Calculated properties

Compound & Symmetry & Case & Theory & Remark & Result & experiment \\
\hline
MgAg3 & Pmmn & - & TM & - & density of states within about 0.2 eV of the Fermi level 0.275 states/eV per atom & - \\
Cu2ZnVS4 & I-42m & in the Cu2ZnSnS4 lattice & DFT (PBEsol) & doubtful: it relaxed to a cell whose proportions differ from the given one's by over 8% & density of states within about 0.2 eV of the Fermi level 0.370 states/eV per atom; spin polarisation near the Fermi level 99.94 %; largest spin moment on one atom 0.994 μB & - \\
NiAgIr6 & P4/mmm & on the lattice of PtAgIr6 & hybrid DFT (HSE06) & - & density of states within about 0.2 eV of the Fermi level 0.636 states/eV per atom; spin polarisation near the Fermi level -29.40 %; shear modulus (Hill average) 110.5 GPa; Young's modulus (Hill average) 290.7 GPa; elastic constant C11 373.5 GPa; elastic constant C12 206.2 GPa & - \\
WNb3C2N2 & P3m1 & - & vdW-DF3-opt2 & - & density of states within about 0.2 eV of the Fermi level 0.279 states/eV per atom & - \\
HfTiGe & P4/nmm & under biaxial strain of +2% in the (110) plane & DFT (PBEsol) & - & density of states within about 0.2 eV of the Fermi level 0.786 states/eV per atom; energy relative to the unstrained cell 12.79 meV/atom; mean in-plane stress, positive in tension 5.918 GPa & - \\
SrRhO3 & P63/mmc & - & DFT (LDA) & - & density of states within about 0.2 eV of the Fermi level 0.454 states/eV per atom & - \\
WSb2 & Pnnm & - & LDA (VWN) & - & density of states within about 0.2 eV of the Fermi level 0.860 states/eV per atom & - \\
SrCa2Sn4 & Immm & - & DFT (PBEsol) & - & density of states within about 0.2 eV of the Fermi level 0.463 states/eV per atom; shear modulus (Hill average) 16.86 GPa; Young's modulus (Hill average) 44.05 GPa; Poisson's ratio (Hill average) 0.306; longitudinal speed of sound in a polycrystal 3.479 km/s; transverse speed of sound in a polycrystal 1.838 km/s & - \\
TiGa7 & Fm-3m & +1% biaxial strain in the (001) plane, other dimensions held & PBEsol+SOC & - & density of states within about 0.2 eV of the Fermi level 0.540 states/eV per atom; energy relative to the unstrained cell 1.803 meV/atom; mean in-plane stress, positive in tension 1.703 GPa & - \\
Hf2NbS3Te3 & P3m1 & under biaxial strain of -3% in the (0001) plane & DFT (LDA) & - & density of states within about 0.2 eV of the Fermi level 0.519 states/eV per atom & - \\
Co3Zn2Ga & P-3m1 & - & DFT (PBEsol) & - & density of states within about 0.2 eV of the Fermi level 1.006 states/eV per atom & - \\
Al5NAs2Sb2 & R3m & - & rVV10 & - & density of states within about 0.2 eV of the Fermi level 0.115 states/eV per atom & - \\
LiSc4Ir2 & R-3m & - & hybrid DFT (HSE06) & - & density of states within about 0.2 eV of the Fermi level 0.700 states/eV per atom; shear modulus (Hill average) 14.80 GPa; Young's modulus (Hill average) 42.38 GPa; elastic constant C11 120.7 GPa; elastic constant C12 82.80 GPa; elastic constant C13 104.6 GPa & - \\
PtAgF6 & R-3 & - & mBEEF & - & density of states within about 0.2 eV of the Fermi level 1.020 states/eV per atom & - \\
ScTa2Al4 & I4/mmm & in the ScTa2Ga4 lattice & hybrid DFT (HSE06) & - & density of states within about 0.2 eV of the Fermi level 0.262 states/eV per atom & - \\
CaCoAs2 & P4/nmm & under an applied pressure of 6 GPa & r²SCAN+rVV10 & - & density of states within about 0.2 eV of the Fermi level 0.648 states/eV per atom & - \\
NbCoCu4 & F-43m & - & DFT (PBEsol) & - & density of states within about 0.2 eV of the Fermi level 0.416 states/eV per atom & - \\
Rb3RhO4 & I4/mmm & uniaxial strain ε = -2% along [100] & DFT (PBEsol) & - & density of states within about 0.2 eV of the Fermi level 0.540 states/eV per atom; spin polarisation near the Fermi level 98.90 %; largest spin moment on one atom 0.902 μB; energy relative to the unstrained cell 1.731 meV/atom; uniaxial stress, positive in tension -1.380 GPa & - \\
CrPdAu6 & C2/m & - & DFT (PBEsol) & - & density of states within about 0.2 eV of the Fermi level 0.450 states/eV per atom; spin polarisation near the Fermi level 16.40 %; largest spin moment on one atom 3.511 μB & - \\
Al2B2P3Sb & P3m1 & - & r²SCAN+SOC & - & density of states within about 0.2 eV of the Fermi level 0.194 states/eV per atom & - \\
WAl8 & I4/mmm & - & hybrid DFT (HSE06) & - & density of states within about 0.2 eV of the Fermi level 0.421 states/eV per atom & - \\
CdZn5 & P-62m & - & DFT (LDA) & - & density of states within about 0.2 eV of the Fermi level 0.324 states/eV per atom & - \\
Co4N & Pm-3m & +1.5% biaxial strain in the (001) plane & GAM & - & density of states within about 0.2 eV of the Fermi level 1.335 states/eV per atom; spin polarisation near the Fermi level -87.98 %; largest spin moment on one atom 2.028 μB; energy relative to the unstrained cell 5.279 meV/atom; mean in-plane stress, positive in tension 5.477 GPa & Co4N (Pm-3m): ordered moment = 1.48 μB (film, for Co, 300 K, XMCD) \\
YPd2Zn & Pmma & - & hybrid DFT (HSE06) & - & density of states within about 0.2 eV of the Fermi level 0.386 states/eV per atom & - \\
InGa2 & I4/mmm & - & MS-B86bl & doubtful: the k-mesh, or the interpolation on it, may be too coarse & density of states within about 0.2 eV of the Fermi level 0.366 states/eV per atom; mean Fermi velocity 12.07 10⁵ m/s & - \\
TiZrBi & P4/nmm & in the ScZrBi lattice & LDA (VWN) & - & density of states within about 0.2 eV of the Fermi level 1.468 states/eV per atom & - \\
La4SnSe3 & I4/mmm & uniaxial strain ε = -2.25% along [110] & r²SCAN-L & - & density of states within about 0.2 eV of the Fermi level 0.460 states/eV per atom & - \\
Cu7Cd & Fm-3m & - & optB88-vdW & - & density of states within about 0.2 eV of the Fermi level 0.317 states/eV per atom & - \\
Pt4NiCd & P4/mmm & - & DFT (PBEsol) & - & density of states within about 0.2 eV of the Fermi level 0.925 states/eV per atom; largest spin moment on one atom 0.766 μB & - \\
Sr2PtCd3Ga4 & P-4m2 & in the Sr2PtZn3Ga4 lattice & DFT (r2SCAN) & - & density of states within about 0.2 eV of the Fermi level 0.382 states/eV per atom & - \\
IrCo2Ni2Al5 & R3m & - & DFT (r2SCAN) & - & density of states within about 0.2 eV of the Fermi level 0.227 states/eV per atom; spin polarisation near the Fermi level 46.70 %; largest spin moment on one atom 1.137 μB & - \\
USb2 & P4/nmm & - & OFR2 & not the ground state & density of states within about 0.2 eV of the Fermi level 1.725 states/eV per atom; largest spin moment on one atom 1.923 μB & ordered moment = 1.9 μB (ZrSiS type, for U) \\